Task: estimate the PET-OMat-S (machine-learned potential) result for tetragonal RbTlH$_{2}$ in P4/mmm.
Answer: mean atomic volume 21 Å3/atom

Measurements on Si0.5Ge0.5 (diamond-type random alloy, Fd-3m) find a highest zone-centre phonon of 490 cm⁻¹ (film, 300 K, Raman scattering).
Q: What does PET-OMat-S (machine-learned potential) give for trigonal SiGe in P$\bar{3}$m1 (uniaxial strain ∥ [0001]: -4.5%, transverse dimensions constant) (remark: without LO-TO splitting)?
A: The top zone-centre optical mode is 501 1/cm.

Task: estimate the PBE result for orthorhombic NiPdPtFe$_{3}$ in Amm2.
Answer: formation energy -0.1 eV per atom

In the lab, unstrained TaKO3 (perovskite type, Pm-3m) shows a density of 7.013 g/cm³ (X-ray cell volume).
Q: What does PBEsol give for cubic TaKO$_{3}$ in Pm$\bar{3}$m (uniaxially strained by -1.5% along [110])?
A: The calculated density is 7.055 g/cc, the mean nearest-neighbour (NN) spacing is 2.148 Å, the distance from oxygen to the closest atom in its first coordination shell is 1.987 Å, the longest O bond length in the first coordination shell is 1.998 Å and the average lateral strain is 0.413 %.

Q: What does PBE give for orthorhombic Fe$_{5}$Ge$_{2}$Si in Pbam?
A: The lattice constant a is 4.931 Å, the cell parameter along the b axis is 9.680 Å and the c is 3.894 Å.

Task: estimate the LDA result for rhombohedral Zn$_{3}$Cd$_{2}$SeTe$_{4}$ in R3m (uniaxially strained by -1.6% along [1$\bar{1}$00]).
Answer: electron effective mass m* 0.06 m_e

Task: estimate the r²SCAN result for rhombohedral ScLiS$_{2}$ in R$\bar{3}$m (-2% (0001) biaxial strain).
Answer: mean atomic volume 17 Å3/atom

Task: estimate the r²SCAN result for rhombohedral SnNiO$_{3}$ in R3c.
Answer: electron effective mass m* 0.29 m_e

Q: What does PBE0 give for orthorhombic InSc$_{4}$N$_{5}$ in Immm?
A: The calculated VBM–CBM gap is 2.3 eV.

Task: estimate the PBE result for trigonal In$_{3}$NPAs in P3m1 (uniaxially strained by +0.75% along [0001]).
Answer: lattice constant a 4.034 Å, c 10.14 Å, calculated density 5.399 g/cc, mean nearest-neighbour (NN) spacing 2.400 Å, distance from nitrogen to the closest atom in its first coordination shell 2.178 Å and longest N bond length in the first coordination shell 2.396 Å

Q: What does GLLB-SC give for hexagonal GaB$_{5}$N$_{3}$P$_{3}$ in P$\bar{6}$m2 (under 1.5 GPa pressure)?
A: The calculated VBM–CBM gap is 0.9 eV.

Task: estimate the PBEsol+D3(BJ) result for CeB6 in Pm-3m (-0.5% uniaxial strain along [111]) (remark: doubtful).
Answer: electronic DOS in a window of about ±0.2 eV centered on the Fermi energy 0.684 states/eV per atom and spin polarisation near the Fermi level 58.08 %

In the lab, unstrained NaOH (P21/m) shows a volume of 10.98 Å³/atom (diffraction).
Task: estimate the PBEsol result for monoclinic NaOH in P21/m (+1.5% biaxial strain in the (010) plane).
Answer: mean atomic volume 11 Å3/atom

Task: estimate the PBEsol result for hexagonal SnAlCu$_{2}$ in P$\bar{6}$m2.
Answer: calculated density 6.821 g/cc, mean nearest-neighbour (NN) spacing 2.489 Å, lattice constant a 3.921 Å, c 4.986 Å and average distance from the Cu site to its 8 nearest neighbors 2.562 Å

Task: estimate the PBEsol result for monoclinic Zr$_{8}$C$_{3}$N$_{5}$ in C2/m (ordering with C2/m symmetry, 54% of pairs unlike).
Answer: mean atomic volume 12 Å3/atom

Q: What does PBE give for tetragonal Nb$_{2}$PbLi$_{2}$O$_{7}$ in I4/mmm?
A: The mean atomic volume is 12 Å3/atom.

Q: What does r²SCAN give for orthorhombic GaNi$_{2}$As in Pmn2$_{1}$?
A: The electronic DOS in a window of about ±0.2 eV centered on the Fermi energy is 0.364 states/eV per atom.

As measured, TiPbO3 (Pm-3m) has a C11 of 234 GPa (cubic paraelectric, 783 K) and a C44 of 62 GPa (cubic paraelectric, 783 K). As measured, TiPbO3 (P4mm) has a Young's modulus of 81 GPa (298 K).
Task: estimate the PBE result for cubic TiPbO$_{3}$.
Answer: Hill-averaged shear modulus G$_{H}$ 91.08 GPa, Hill-averaged Young's modulus 232.2 GPa, c$_{11}$ 283.7 GPa, c$_{12}$ 116.2 GPa and c$_{44}$ 96.34 GPa

Q: What does rigid-ion Morse (force field) give for orthorhombic Ti$_{3}$Ba$_{4}$O$_{10}$ in Cmce (uniaxial strain ∥ [010]: -2.25%, transverse dimensions constant) (remark: doubtful)?
A: The strain energy is 5.975 meV atom⁻¹ and the stress along the uniaxial loading direction (positive for tension) is -6.349 GPa.

Q: What does GFN1-xTB (tight binding) give for rhombohedral In$_{5}$P$_{2}$As$_{3}$ in R3m?
A: The c$_{44}$ is 14.78 GPa, the ν$_{VRH}$ is 0.365, the calculated Vickers hardness (empirical relation) is 2.622 GPa, the isotropic aggregate V$_{P}$ is 3.958 km s⁻¹, the shear sound speed (polycrystalline) is 1.825 km s⁻¹ and the Debye temperature from elastic constants is 203.0 K.

Task: estimate the PBE+D3(BJ) result for tetragonal K$_{3}$Cl$_{2}$Br in I4/mmm (uniaxially strained by +3% along [110]).
Answer: lowest optical phonon frequency at Γ (imaginary shown as negative) 38.49 1/cm

Task: estimate the PBE result for a 2D form of Sn$_{2}$HfSSe$_{5}$ (uniaxial strain of -0.5% parallel to the shortest primitive vector).
Answer: strain energy 0.212 meV atom⁻¹ and σ$_{2D}$ (uniaxial, tensile positive) -0.308 N/m

Task: estimate the LAK result for ReSSe in P63mc.
Answer: electronic DOS in a window of about ±0.2 eV centered on the Fermi energy 0.680 states/eV per atom

Task: estimate the PBEsol result for orthorhombic VTaO$_{5}$ in Pmn2$_{1}$.
Answer: hole eff. mass (directional harmonic avg.) 2.306 m_e

Task: estimate the rev-vdW-DF2 result for trigonal W$_{4}$S$_{7}$Se in P3m1 (uniaxially strained by -3% along [11$\bar{2}$0]) (remark: doubtful).
Answer: electron effective mass m* 0.55 m_e

Task: estimate the LDA result for monoclinic VZrCr$_{4}$C$_{4}$ in C2/m (remark: doubtful: it includes the strain energy of another functional's geometry).
Answer: formation energy -0.1 eV per atom

Task: estimate the revPBE result for Mn3Zn in I4/mmm.
Answer: total magnetic moment per atom 0.6 μ_B/atom

Q: What does PBE give for monoclinic Al$_{3}$In$_{3}$Au$_{2}$Co$_{2}$ in Pm?
A: The lattice constant a is 5.371 Å, the cell parameter along the b axis is 4.323 Å, the c is 7.755 Å, the calculated density is 8.644 g/cc, the mean nearest-neighbour (NN) spacing is 2.558 Å and the β (conventional cell) is 90.71 degrees.

As measured, TaS2 (2H, P63/mmc) has a highest zone-centre phonon of 404 cm⁻¹ (single crystal, 300 K, Raman spectroscopy).
Q: What does PBE+D3(BJ) give for 1T-TaS$_{2}$ (remark: without LO-TO splitting)?
A: The top zone-centre optical mode is 377 1/cm.

Task: estimate the SCAN result for tetragonal ZrHfO$_{4}$ in P$\bar{4}$m2.
Answer: calculated lowest direct bandgap 4.920 eV

Q: What does PBE+D3(BJ) give for trigonal Ga$_{3}$InSeS$_{3}$ in P3m1 (+1.6% equibiaxial strain in (0001), other strain components zero) (remark: without LO-TO splitting)?
A: The top zone-centre optical mode is 327 1/cm.

Task: estimate the PBE+D2 result for GaS in P63mc (remark: doubtful: it includes the strain energy of another functional's geometry).
Answer: relative energy E$_{rel}$ (reference: P$\bar{6}$m2 structure) -0.13 meV atom⁻¹